trigonal C6 Ge1 Si5 in P3m1, -1.5% biaxial strain parallel to (0001) by SevenNet-l3i5 (machine-learned potential) -> V/N 10.5 Å³/atom
tetragonal Al1 F1 Pb1 S2 in P4/mmm by PBE+D3 -> V/N 17.8 Å³/atom
sphalerite zinc telluride, -2% biaxial strain parallel to (110) by PBEsol+D3(BJ) -> V/N 26.1 Å³/atom [experiment: unstrained ZnTe (F-43m): volume 28.22 Å³/atom (diffraction)]
tetragonal Hf1 O2 Pb1 S1 in P4/mmm, under 3 GPa pressure by PET-MAD-S 1.6 (machine-learned potential) -> V/N 17.0 Å³/atom
monoclinic ordered Sc0.6In0.2Ga0.2N in Cm, +1.2% biaxial strain parallel to (001) by DFT (PBEsol) -> V/N 11.3 Å³/atom
orthorhombic B1 Ga1 N2 in Aem2 by rev-vdW-DF2 -> V/N 10.9 Å³/atom
Zr3CN2 in P-3m1 by DFT (PBEsol) -> V/N 12.1 Å³/atom
trigonal ordered Ga0.5Al0.5P in P3m1, +1% [0001] uniaxial strain by DFT (PBE) -> V/N 21.0 Å³/atom
Sn5Si3 in P3m1, +0.75% biaxial strain in the (0001) plane by MACE-MPA-0 (machine-learned potential) -> V/N 29.7 Å³/atom
orthorhombic ordered Sn0.125Ge0.875 in Pmm2 by GFN1-xTB (tight binding) -> V/N 25.2 Å³/atom
CdO in Fm-3m by MACE-MPA-0 (machine-learned potential) -> V/N 13.6 Å³/atom [experiment: volume 12.95 Å³/atom (diffraction)]
Zr2Co21C6 in Fm-3m by DFT (PBE) -> V/N 9.8 Å³/atom
rhombohedral Pb1 S1 Se1 Sn1 in R3m, -1.6% biaxial strain parallel to (0001) by PET-MAD-S 1.6 (machine-learned potential) -> V/N 26.7 Å³/atom
L1₁-ordered PtCu by vdW-DF-cx -> V/N 13.5 Å³/atom
Ca2Ge in P63/mmc by DFT (PBEsol) -> V/N 25.6 Å³/atom [experiment: Ca2Ge (P63mc): volume 31.39 Å³/atom (diffraction)]
rhombohedral C2 Si1 Ta1 in R3m by DFT (PBE) -> V/N 12.3 Å³/atom